In experiments on MgO (rocksalt, Fm-3m), the electron affinity is 0.85 eV (300 K). We ran HSE06@PBE on the (10-10) surface of wurtzite MgO (P63mc) (5.7 Å film) and found that its electron affinity (EA) is 2.33 eV.
As measured, Si3N4 (amorphous) has an electron affinity of 2 eV. When the beta-Si3N4(0001) surface (7.3 Å thick film) is calculated with RPBE, the electron affinity (EA) is 3.66 eV.
When the trigonal TiSiC2(11-20) surface (P3m1) (4.8 Å thick film) is calculated with HSE06, the electron affinity (EA) is 3.95 eV.
We ran HSE06 on S_I in a sheet of CdI2 (in-plane strain ε_xx = ε_yy = +1%, 7.14% S) (remark: doubtful) and found that its electron affinity (EA) is 5.79 eV.
When the (100) surface of Si2CGe (Pmn21) (10.0 Å film) is calculated with optB88-vdW, the electron affinity (EA) is 4.66 eV.
In experiments on RbCl (Fm-3m), the electron affinity is 0.5 eV (film, photoelectric yield with synchrotron radiation). When the CsCl-type RbCl(110) surface (16.5 Å thick film) is calculated with LAK, the electron affinity (EA) is 0.70 eV.
When a two-dimensional (2D) nanosheet of monoclinic TiS3 (P21/m) (1 ML) is calculated with HSE06, the electron affinity (EA) is 4.72 eV.
When a two-dimensional (2D) nanosheet of rhombohedral BiSbTe3 (R3m) (3 ML) is calculated with r²SCAN+rVV10 (remark: doubtful), the electron affinity (EA) is 4.27 eV.
We ran PBEsol on a film, in (110) orientation, of PtSnTe4 (film thickness ~11 Å, {100}-oriented with respect to the parent cubic axes, Ti in place of the outermost Pt) and found that its electron affinity (EA) is 4.64 eV.
We ran PBE on the orthorhombic HgCd4Te5(100) surface (Imm2) (4.6 Å thick film) and found that its electron affinity (EA) is 3.15 eV.
When a film, in (001) orientation, of YN (approx. thickness 15 Å, Sc instead of the outermost Y) is calculated with PBEsol, the electron affinity (EA) is 4.28 eV.
When the monoclinic CuNaO2(010) surface (C2/m) (8.3 Å thick film) is calculated with WC, the electron affinity (EA) is 3.53 eV.
When the beta-Ge3N4(0001) surface (7.8 Å thick film) is calculated with PBEsol, the electron affinity (EA) is 5.37 eV.
We ran PBE+D3 on the (110) surface of SnGeO4 (I41md) (9.4 Å film) and found that its electron affinity (EA) is 6.45 eV.
We ran LAK on the hexagonal MgTe(10-10) surface (P63mc) (3.9 Å thick film) and found that its electron affinity (EA) is 2.65 eV.
In the lab, SiO2 (amorphous) shows an electron affinity of 0.9 eV (300 K, approximate). When the (010) surface of SiO2 (Cc) (8.8 Å film) is calculated with RPBE, the electron affinity (EA) is 4.28 eV.